Computed values

At the GGA-PBE level, PbGeO$_2$S$_2$ [Cmmm] shows a near-Fermi-level density of states (DOS, window half-width ≈ 0.2 eV) of 0.539 states/eV per atom.
According to RPBE, Rh$_2$NiCu$_2$Al$_5$ [C2/m] (+1.6% strain along [010], no Poisson relaxation) has a near-Fermi-level density of states (DOS, window half-width ≈ 0.2 eV) of 0.338 states/eV per atom, a strain-induced change in total energy of 2.782 meV per atom and a longitudinal stress in uniaxial tension (+) or compression (−) of 3.754 GPa.
According to r2SCAN meta-GGA, WTaS$_3$Se [P3m1] (in the WReS$_3$Se lattice) has a near-Fermi-level density of states (DOS, window half-width ≈ 0.2 eV) of 0.469 states/eV per atom.
At the DFT-LDA level, TiSnS2Se2 [P2/m] (-3% biaxial strain in the (100) plane) shows a near-Fermi-level density of states (DOS, window half-width ≈ 0.2 eV) of 0.196 states/eV per atom.
At the optB88-vdW level, 2H-TaS$_2$ shows a near-Fermi-level density of states (DOS, window half-width ≈ 0.2 eV) of 0.765 states/eV per atom.
At the WC level, tetragonal HfNbO4 [P-4m2] ([100] axis strained by -4.5%, remaining dimensions unchanged) shows a near-Fermi-level density of states (DOS, window half-width ≈ 0.2 eV) of 0.685 states/eV per atom.
At the rSCAN level, La$_2$Sc$_2$Si$_3$ [P$\bar{6}$m2] (1.5 GPa) shows a near-Fermi-level density of states (DOS, window half-width ≈ 0.2 eV) of 1.197 states/eV per atom.
At the GGA-PBE level, bcc Cs shows a near-Fermi-level density of states (DOS, window half-width ≈ 0.2 eV) of 1.270 states/eV per atom and a ⟨v$_F$⟩ of 5.502 10⁵ m/s.
At the DFT-LDA level, CuIn [P4/mmm] (started as Cmmm) shows a near-Fermi-level density of states (DOS, window half-width ≈ 0.2 eV) of 0.364 states/eV per atom.
At the GGA-PBEsol level, Ti [P6/mmm] shows a near-Fermi-level density of states (DOS, window half-width ≈ 0.2 eV) of 0.968 states/eV per atom, a ⟨v$_F$⟩ of 2.355 10⁵ m/s, a Voigt–Reuss–Hill shear modulus of 64.36 GPa, a Young's modulus (Voigt–Reuss–Hill average) of 163.7 GPa, a structural energy difference ΔE relative to the hcp phase of -13.30 meV per atom and a Hill-averaged Poisson ratio of 0.272. In the lab, Ti (P6/mmm) shows a shear modulus of 60 GPa (polycrystal, resonant ultrasound) and a Young's modulus of 152 GPa (polycrystal, resonant ultrasound). In the lab, Ti (P63/mmc) shows a Poisson's ratio of 0.319 (single crystal, Hill average of measured single-crystal constants).
At the DFT-LDA level, L11 NiCu [R$\bar{3}$m] (remark: doubtful) shows a near-Fermi-level density of states (DOS, window half-width ≈ 0.2 eV) of 0.902 states/eV per atom.
According to DFT-LDA, CuPt2O3 [I4/mmm] has a near-Fermi-level density of states (DOS, window half-width ≈ 0.2 eV) of 0.584 states/eV per atom.
According to RPBE, C15 ZrFe2 [Fd-3m] has a near-Fermi-level density of states (DOS, window half-width ≈ 0.2 eV) of 0.771 states/eV per atom, an electron spin polarization in an energy window around E$_F$ of -18.43 % and a maximum spin magnetic moment on a single atom of 1.822 μ_B. In experiments on it, the ordered moment is 2.11 μB (for Fe, leaving out a diffuse negative magnetisation, at 4.2 K, by polarised neutron diffraction, on a single crystal).
At the PW91+U level, cubic BaMoO$_3$ (10 GPa) shows a near-Fermi-level density of states (DOS, window half-width ≈ 0.2 eV) of 0.371 states/eV per atom.
According to LDA+SOC, WTaSTe$_3$ [P3m1] (2 GPa) has a near-Fermi-level density of states (DOS, window half-width ≈ 0.2 eV) of 0.602 states/eV per atom.
At the GGA-PBE level, Fe$_2$CoNi [P2/m] (biaxially strained by -0.8% in the (100) plane) shows a near-Fermi-level density of states (DOS, window half-width ≈ 0.2 eV) of 0.947 states/eV per atom, an electron spin polarization in an energy window around E$_F$ of -67.07 %, a maximum spin magnetic moment on a single atom of 2.606 μ_B, a strain-induced change in total energy of 2.107 meV per atom and a mean biaxial stress (tension positive) of -3.400 GPa.
At the WC level, SrRuO$_2$S [P4/mmm] shows a near-Fermi-level density of states (DOS, window half-width ≈ 0.2 eV) of 0.693 states/eV per atom and an electron spin polarization in an energy window around E$_F$ of 18.46 %.
At the r2SCAN meta-GGA level, ZrWS$_4$ [P$\bar{6}$m2] (biaxially strained by +2% in the (0001) plane) (remark: doubtful: the average over energy may be far from the value at the Fermi level itself, and can even change the other way) shows a near-Fermi-level density of states (DOS, window half-width ≈ 0.2 eV) of 0.178 states/eV per atom.
According to RPBE, ZrMoS$_4$ [P$\bar{6}$m2] ([11$\bar{2}$0] axis strained uniaxially by -0.75%) (remark: doubtful) has a near-Fermi-level density of states (DOS, window half-width ≈ 0.2 eV) of 0.164 states/eV per atom.
At the DFT-LDA level, MnO$_2$ [Pnnm] shows a near-Fermi-level density of states (DOS, window half-width ≈ 0.2 eV) of 0.332 states/eV per atom and a maximum spin magnetic moment on a single atom of 2.046 μ_B. As measured, MnO2 (rutile, P42/mnm) has an ordered moment of 2.34 μB (for Mn, neutron scattering).
At the GGA-PBE level, Fe$_7$Ni [C2/m] ([100] axis strained uniaxially by +0.8%) shows a near-Fermi-level density of states (DOS, window half-width ≈ 0.2 eV) of 0.883 states/eV per atom, an electron spin polarization in an energy window around E$_F$ of -2.88 %, a maximum spin magnetic moment on a single atom of 2.530 μ_B, a strain-induced change in total energy of 0.476 meV per atom and a longitudinal stress in uniaxial tension (+) or compression (−) of 1.983 GPa.
According to GGA-PBE, Cu$_4$SbAs [P4mm] (biaxially strained by +1.5% in the (001) plane) has a near-Fermi-level density of states (DOS, window half-width ≈ 0.2 eV) of 0.341 states/eV per atom and a strain-induced change in total energy of 1.988 meV per atom.
According to GGA-PBE, InAuB2C2 [P-3m1] (on the lattice of InHgB2C2) has a near-Fermi-level density of states (DOS, window half-width ≈ 0.2 eV) of 0.369 states/eV per atom.
According to DFT-LDA, hexagonal NiSe (biaxially strained by +2% in the (11$\bar{2}$0) plane) has a near-Fermi-level density of states (DOS, window half-width ≈ 0.2 eV) of 0.590 states/eV per atom, a strain-induced change in total energy of 5.479 meV per atom and a mean biaxial stress (tension positive) of 3.113 GPa.
At the GGA-PBEsol level, Ti$_4$C$_3$N [R$\bar{3}$m] (in the Zr$_4$C$_3$N lattice) shows a near-Fermi-level density of states (DOS, window half-width ≈ 0.2 eV) of 0.247 states/eV per atom.
At the GGA-PBE level, Nb$_2$AlC MAX phase (3 GPa) shows a near-Fermi-level density of states (DOS, window half-width ≈ 0.2 eV) of 0.396 states/eV per atom.
According to DFT-LDA, Hf$_3$Ge$_2$ [P4/mbm] has a near-Fermi-level density of states (DOS, window half-width ≈ 0.2 eV) of 0.714 states/eV per atom.
According to PBE+SOC, bcc Ta has a near-Fermi-level density of states (DOS, window half-width ≈ 0.2 eV) of 1.403 states/eV per atom and a ⟨v$_F$⟩ of 5.721 10⁵ m/s.
According to TPSS, Zr$_2$Ge$_2$TeO [P4mm] (10 GPa) (remark: doubtful: the average over energy may be far from the value at the Fermi level itself, and can even change the other way) has a near-Fermi-level density of states (DOS, window half-width ≈ 0.2 eV) of 0.158 states/eV per atom.
At the r2SCAN+rVV10 level, 1T-PtSe$_2$ (biaxially strained by +1.2% in the (0001) plane) (remark: doubtful: it relaxed to a cell whose proportions differ from the given one's by over 8%) shows a near-Fermi-level density of states (DOS, window half-width ≈ 0.2 eV) of 0.152 states/eV per atom, a strain-induced change in total energy of 3.030 meV per atom and a mean biaxial stress (tension positive) of 1.847 GPa.
According to DFT-LDA, Ta$_4$NbN$_5$ [Amm2] has a near-Fermi-level density of states (DOS, window half-width ≈ 0.2 eV) of 0.051 states/eV per atom.
At the WC level, PtNiCuAl [P4mm] shows a near-Fermi-level density of states (DOS, window half-width ≈ 0.2 eV) of 0.492 states/eV per atom and a ⟨v$_F$⟩ of 4.484 10⁵ m/s.